## MnSeO₄·H₂O (C2/c), temperature: 300 K
r2SCAN+U results
frequency ω at which the normalized cumulative κ_L of 100 nm grains reaches 90%: 196 cm-1

## FeRb₂IF₆ (I4/mmm)
r2SCAN + SOC results
local orbital moment on Fe with [0 −0.03 1] as the spin quantisation axis: 0.009 Bohr magnetons
m_L(Fe) with spins along the a direction: 0.016 Bohr magnetons

## Al₆IrSi₂ (P-62m), 193Ir Mössbauer spectroscopy
r2SCAN results
Ir Mössbauer ΔE_Q: 2.97 mm/s
electric field gradient V_zz at Ir: 19.2 ×10²¹ V/m²
iridium electric field gradient (EFG) asymmetry parameter: 0.00

## indium gallium zinc oxide (ZnInGaO₄) (R3m), Pb_Ga, at the defect's most favorable μ limit
r2SCAN with HSE06 band edges results
remark: further charges may be stable
energy of formation for net charge +1 with the electron chemical potential at the VBM: -0.61 eV

## PtPb₄/InAlAs₂(001) Schottky contact
r2SCAN results
γ_int: 0.84 J/m^2

## Pt₂Pd₂Fe₃ (C2/m)
r2SCAN results
electric field gradient V_zz at Pt: 3.48 ×10²¹ V/m²
platinum electric field gradient (EFG) asymmetry parameter: 0.64

## wurtzstannite copper cadmium germanium sulfide, r²SCAN-relaxed geometry
G0W0@HSE06 results
calculated smallest direct gap: 2.00 eV
measured: band gap 2.05 eV (orthorhombic wurtzite-like, quoted from earlier experiment)

## boron arsenate (100) on top of cadmium silicon arsenide (110)
r2SCAN+rVV10 with HSE06 band edges results
VBO (BAsO₄ − CdSiAs₂): -4.02 eV
CBO (BAsO₄ − CdSiAs₂): 1.27 eV

## SrPt2Zn5 (Immm)
r2SCAN results
electric field gradient V_zz at Pt: 8.70 ×10²¹ V/m²
platinum electric field gradient (EFG) asymmetry parameter: 0.87

## MgBa₂As₂ (Cmc2₁)
HSE06 + SOC results
S_undoped(600 K) with DOS scattering: -686 μV K⁻¹

## Au₂CuPt (P4/mmm)
r2SCAN results
electric field gradient V_zz at Pt: -6.08 ×10²¹ V/m²
platinum electric field gradient (EFG) asymmetry parameter: 0.00

## MnK₂Cl₂F₂ (I4/mmm)
r2SCAN + SOC results
orbital magnetic moment of manganese with spins along c: 0.002 Bohr magnetons
m_orb(Mn) for M ∥ [110]: 0.003 Bohr magnetons

## Cu₂ZnSiTe₄(001) on top of lead selenide (100)
r2SCAN+rVV10 with HSE06 band edges results
remark: this method missed its lab check
VBO (Cu₂ZnSiTe₄ − PbSe): 0.16 eV
CBO (Cu₂ZnSiTe₄ − PbSe): 0.89 eV

## SnFe₃Ge₂ (P6/mmm)
r2SCAN + SOC results
MAE per unit volume: -1.09 MJ/m³
E_MAE: -0.21 meV per magnetic atom

## ordered GaSb₀.₇₅As₀.₂₅ (I-42m), As_Ga
DD-RSH-CAM results
remark: further charges may be stable
transition level ε(+2/+1) measured from the VBM: 0.18 eV
transition level ε(+2/+1) measured down from the CBM: 0.76 eV
transition level ε(+1/0) measured from the VBM: 0.51 eV
transition level ε(+1/0) measured down from the CBM: 0.43 eV

## MgCoFeO4 (P4122)
HSE06 results
calculated smallest direct gap: 3.48 eV

## lanthanum(111) in contact with Zr-terminated zirconium diboride (0001) (aluminium diboride type)
r2SCAN+rVV10 results
interlayer distance at the interface: 3.05 Å

## Y₂LaSb₂ (P4/mbm)
r2SCAN+rVV10 results
average partial charge on lanthanum by Bader partitioning: 0.78 e
average partial charge on yttrium by Bader partitioning: 1.48 e
average partial charge on antimony by Bader partitioning: -1.87 e

## MgCuAgF₆ (P-31c), temperature: 300 K
r2SCAN results
κ_L: 2.4 W m-1 K-1
lattice thermal conductivity without isotope scattering: 2.5 W m-1 K-1
κ_L at 100 nm grain size: 2.2 W m-1 K-1
phononic thermal diffusivity: 0.88 mm²/s
constant-volume heat capacity: 2.79 MJ/(m³ K)
heat-capacity-weighted relative anharmonic linewidth (% of phonon frequency): 3.2

## AuSb₂As (Pmm2), 197Au Mössbauer spectroscopy
r2SCAN results
Au Mössbauer ΔE_Q: 0.71 mm/s
electric field gradient V_zz at Au: 6.65 ×10²¹ V/m²
gold electric field gradient (EFG) asymmetry parameter: 0.07

## tantalum phosphide (001) on Ba₂ZrS₄(001)
r2SCAN+rVV10 results
shortest distance across the interface: 2.95 Å
potential step due to the interface dipole: 0.75 eV

## titanium trisulfide (TiS₃) (Cmcm), CB electrons
r2SCAN + SOC results
remark: The undoped crystal's own electrons and holes change the coefficient by 10 μV/K or more up to 10¹⁹ per cm³ at 600 K and up to 10²⁰ at 900 K, and the second set's often at heavier doping and lower temperature too. Those values, of which some even have their sign reversed, hang on the gap, and on giving electrons and holes the same relaxation time. r2SCAN usually makes a gap too narrow. HSE06 gives these bands a gap of 1.00 eV
Seebeck coefficient at 900 K and a carrier concentration of 1e+18 cm⁻³: 8 μV K⁻¹

## Zn₈Cu₂Pt (Imm2)
r2SCAN results
electric field gradient V_zz at Pt: -8.28 ×10²¹ V/m²
platinum electric field gradient (EFG) asymmetry parameter: 0.41

## amorphous Sc0.7Si0.3O1.41N0.16 on GaN
r2SCAN results
remark: a learned potential made the glass
gate dielectric density: 3.335 g cm⁻³
electronic contribution to the insulator's dielectric constant: 3.757

## NiScSi₃ (Cmmm), positive charge carriers (holes)
r2SCAN + SOC results
remark: The undoped crystal's own electrons and holes change the coefficient by 10 μV/K or more up to 10²¹ per cm³ at 300 K, up to 10²¹ at 600 K and up to 10²¹ at 900 K, and the second set's often at heavier doping and lower temperature too. Those values hang on the overlap, and on giving electrons and holes the same relaxation time
Seebeck coefficient at 900 K and a carrier concentration of 1e+18 cm⁻³: 9 μV K⁻¹
Seebeck coefficient at 900 K and a carrier concentration of 1e+19 cm⁻³: 9 μV K⁻¹
Seebeck coefficient at 900 K and a carrier concentration of 1e+20 cm⁻³: 9 μV K⁻¹
Seebeck coefficient at 900 K and a carrier concentration of 1e+21 cm⁻³: 8 μV K⁻¹

## In₂RhCo₂Sc₅ (P4/mbm)
r2SCAN + SOC results
orbital magnetic moment of cobalt with spins along c: 0.027 Bohr magnetons

## PtTaTe₅ (Cmcm)
r2SCAN + SOC results
remark: The undoped crystal's own electrons and holes change the coefficient by 10 μV/K or more up to 10²¹ per cm³ at 300 K, up to 10²¹ at 600 K and up to 10²¹ at 900 K, and the second set's often at heavier doping and lower temperature too. Those values hang on the overlap, and on giving electrons and holes the same relaxation time. r2SCAN can close a real gap
undoped Seebeck coefficient at 300 K: 3 μV K⁻¹
undoped Seebeck coefficient at 600 K: 6 μV K⁻¹
undoped Seebeck coefficient at 900 K: 7 μV K⁻¹

## Au2SnF8 (P-1)
r2SCAN+rVV10 shifted to the HSE06 gap results
Abbe no.: 11

## Ru₇W (P-6m2), neutral V_W, under tungsten-rich conditions
r2SCAN results
remark: ends as Ru on W's site beside a vacancy of Ru
E_form: 3.13 eV

## sulvanite-type copper vanadium telluride
HSE06 + SOC results
undoped Seebeck coefficient at 600 K: 458 μV K⁻¹
undoped Seebeck coefficient at 900 K: 369 μV K⁻¹

## V2CrIrN (P4/mmm)
r2SCAN + SOC results
MAE per unit volume: -2.80 MJ/m³
E_MAE: -0.51 meV per magnetic atom

## Ir₄Rh₅Ta₄ (I4/m)
r2SCAN results
electric field gradient V_zz at Ir: 4.67 ×10²¹ V/m²
iridium electric field gradient (EFG) asymmetry parameter: 0.75